Computed values

compound & symmetry & case & experiment & method & remark & result \\
\hline
Co-Cu-Al compound CoCuAl & #216 & - & - & GGA-PBE & - & mean atomic volume 14.1 Å³ per atom \\
Li2SnF6 & P-31m & +0.5% uniaxial strain along [11-20] & - & PW91 & - & mean atomic volume 11.6 Å³ per atom \\
Sr3SiS & #156 & at 2 GPa & - & GGA-PBEsol & - & volumetric change -9.882 % \\
Zr5C2P3 & R-3m & - & - & MACE-MPA-0 (machine-learned potential) & - & mean atomic volume 16.0 Å³ per atom \\
Ge2N2O & #36 & on the lattice of Ti2N2O & - & GGA-PBEsol & - & Debye temperature from elastic constants 524.1 K \\
wurtzite CuCl & - & -0.5% biaxial strain in the (0001) plane & - & SevenNet-l3i5 (machine-learned potential) & - & softest optical mode frequency at q = 0 (negative if unstable) 32.03 cm-1 \\
ordered SnS0.5Te0.25Se0.25 & #6 & - & - & PET-OMAD-S (machine-learned potential) & - & mean atomic volume 26.2 Å³ per atom \\
Ag-Au-Sn compound AgAu5Sn2 & #6 & - & - & GGA-PBE & - & calculated energy gap 0.00 eV \\
Bi2InSbTe6 & - & sheet & - & r²SCAN & doubtful & E_vac − E_CBM 4.56 eV \\
half-Heusler LuNiBi & F-43m & -0.5% biaxial strain in the (001) plane & - & GGA-PBEsol & - & softest optical mode frequency at q = 0 (negative if unstable) 131.9 cm-1 \\
TaReS3Te & #156 & - & - & r2SCAN+rVV10 & - & calculated energy gap 0.00 eV \\
ordered In0.75Ga0.25Sb & #25 & - & - & GGA-PBEsol & - & mean atomic volume 33.1 Å³ per atom \\
Fe2CoPd2Ni3 & Pmm2 & - & - & PET-OMat-S (machine-learned potential) & - & mean atomic volume 12.3 Å³ per atom \\
In3GaN4 & Pm & +1.6% uniaxial strain along [010] & - & PET-OMat-S (machine-learned potential) & - & ΔE vs. the undeformed cell 2.002 meV atom⁻¹; stress along the uniaxial loading direction (positive for tension) 2.627 GPa \\
BaPbTi2O6 (barium lead titanium oxide) & #25 & - & - & GGA-PBEsol & - & heat of formation -2.77 eV per atom \\
LuCoFeO4 (lutetium cobalt iron oxide) & #160 & - & - & r²SCAN & - & near-Fermi-level density of states (DOS, window half-width ≈ 0.2 eV) 0.323 states/eV per atom; degree of spin polarisation around EF -99.99 %; largest single-site spin moment (m_max) 4.052 μ_B \\
ordered Hf0.75Zr0.25O2 & #38 & +2% uniaxial strain along [001] & - & HSE06@PBE & - & calculated Eg^dir 6.535 eV \\
ordered W0.25Mo0.75Se1.5Te0.5 & #156 & +1% uniaxial strain along [1-100] & - & rev-vdW-DF2 & - & direction-averaged hole mass mh (harmonic mean) 1.190 m_e; ΔE vs. the undeformed cell 0.973 meV atom⁻¹; stress along the uniaxial loading direction (positive for tension) 1.509 GPa \\
Li8S3O & #221 & +2.25% biaxial strain in the (001) plane, other dimensions held & - & GGA-PBE & - & average electron effective mass 0.46 m_e \\
LaLuS3 (lanthanum lutetium sulfide) & #12 & - & - & r²SCAN & - & calculated density 5.506 g cm⁻³; avg. NN distance rNN 2.707 Å; unit cell dimension a 16.09 Å; cell length b 4.525 Å; lattice constant c 7.613 Å; interaxial angle β in the conventional cell 116.9 ° \\
Ta3Sb (tantalum antimonide) & #223 & - & volume 18.24 Å³/atom (diffraction) & GGA-PBE & - & mean atomic volume 18.6 Å³ per atom \\
ordered Sr0.5Ca0.5TaO3 & #121 & on the lattice of SrCaRu2O6 & - & GGA-PBEsol & - & avg. NN distance rNN 2.067 Å; average Ta-site bond length (6 nearest neighbors) 1.972 Å \\
Ge2SbAsS5 & #156 & - & - & GGA-PBE & - & average electron effective mass 1.12 m_e \\
CaMg2Sb2 (calcium magnesium antimonide) & #164 & +1% uniaxial strain along [11-20] & unstrained CaMg2Sb2 (Al2CaSi2 type, P-3m1): a = 4.66, c = 7.58 Å (X-ray diffraction), density 3.95 g/cm³ (direct density measurement) & GGA-PBE & - & unit cell dimension a 4.690 Å; lattice constant c 7.566 Å; calculated density 3.803 g cm⁻³; avg. NN distance rNN 2.950 Å; minimum distance from Ca to its nearest neighbors 3.271 Å; maximum distance from Ca to its first-shell neighbors 3.291 Å \\